In experiments on WMoS4 (alloy, P63/mmc), the smallest direct gap is 1.85 eV (photoluminescence). According to HSE06+D3(BJ), tungsten molybdenum sulfide (WMoS4) [Cm, monoclinic] has a computed lowest direct band-gap energy E_dir of 2.179 eV.
At the r²SCAN level, strontium manganese nickel arsenide (SrMnNiAs2) [I-4m2, tetragonal] shows an electronic density of states near the Fermi level (within about 0.2 eV) of 0.476 states/eV per atom, a spin polarisation of the electronic states near the Fermi level of 66.77 %, a Voigt–Reuss–Hill shear modulus of 27.50 GPa, a VRH-averaged elastic modulus E of 71.60 GPa, a C11 of 120.4 GPa and a C12 of 28.08 GPa.
At the PET-OMat-S (machine-learned potential) level, strontium rhodium phosphide (Sr4Rh3P) [Pmm2, orthorhombic] shows a lowest optical-branch frequency at the BZ center (negative for an imaginary mode) of 33.81 1/cm.
According to GGA-PBEsol, Cu2F8SbSr [P-1, triclinic] has a formation energy from the elements of -2.2 eV/atom.
According to GGA-PBEsol, Ge3Sn5 [Fmm2] has a volume per atom of 30 A^3/atom.
According to r²SCAN, intermetallic HfRh2Al5 [Cm, monoclinic] has a theoretical density of 6.907 g/cc, an average distance from each atom to its closest neighbor of 2.559 Å, an a of 18.90 Å, a b-axis lattice constant of 3.007 Å, a lattice parameter c of 4.399 Å and a β (conventional cell) of 93.47 deg.
At the mBJ level, sodium lanthanum thallium telluride (NaLa2TlTe4) [P2/m, monoclinic] shows a hole effective mass (harmonic mean over directions) of 0.379 m_0.
At the r²SCAN level, intermetallic Ti4MoPt3 [P4/mmm, tetragonal] shows an electronic density of states near the Fermi level (within about 0.2 eV) of 1.001 states/eV per atom.
At the r²SCAN level, In2Al2BP5 [Cm] (+2.4% biaxial strain in the (010) plane, other dimensions held) shows an energy relative to the unstrained structure of 15.44 meV/atom and an average in-plane normal stress (+ tensile, − compressive) of 4.910 GPa.
At the r²SCAN level, CaCu4MgSb4Sr2 [C2/m, monoclinic] (ε_biax = -0.5% in the (001) plane) shows a longest Mg bond length in the first coordination shell of 3.215 Å and a lattice strain perpendicular to the (001) planes of 0.291 %.
At the PBEsol+DMFT level, chromium telluride (CrTe5) [Cmcm, orthorhombic] shows a computed band gap of 0.0 eV.
At the r²SCAN level, barium silver nickel antimonide (Ba2AgNiSb2) [P-6m2, hexagonal] shows a formation energy from the elements of -0.8 eV/atom.
At the r²SCAN level, AlIn2N2P [P3m1] (+3.38% shear strain between [11-20] and [1-100]) shows an electronic density of states near the Fermi level (within about 0.2 eV) of 0.091 states/eV per atom, an energy relative to the unstrained structure of 2.689 meV/atom and a shearing stress of 1.504 GPa.
According to GGA-PBEsol, Nb3HfSi2Sn2 [P-6m2] (remark: without LO-TO splitting) has a highest-frequency Γ mode without LO–TO splitting of 425 1/cm.
At the rMS-RPBEl level, Ga2AlN2P [P3m1] shows a formation energy from the elements of -0.3 eV/atom.
In experiments on unstrained Ba2ZnO3 (C2/c), the volume is 17.36 Å³/atom (diffraction). At the HSE level, barium zinc oxide (Ba2ZnO3) [Immm, orthorhombic] (uniaxial strain ε = -1% along [100]) shows a volume per atom of 17 A^3/atom.